Simulation summary

We ran MS0 on Na at the Ba position (Na_Ba) (site 2 of 3) in 6H-Ba4Ta2O9 (P6_3/m) (1/8 substitution) and found that its calculated maximum gap around the Fermi energy is 4.503 eV and its calculated occupied-unoccupied gap is 0.000 eV.
When Ag substituting for Ca in CaSnO3 (R-3) (1 in 8) is calculated with r2SCAN50 (remark: doubtful), the calculated maximum gap around the Fermi energy is 4.640 eV. As measured, undoped CaSnO3 (R-3) has a band gap of 4.4 eV (powder, optical absorption).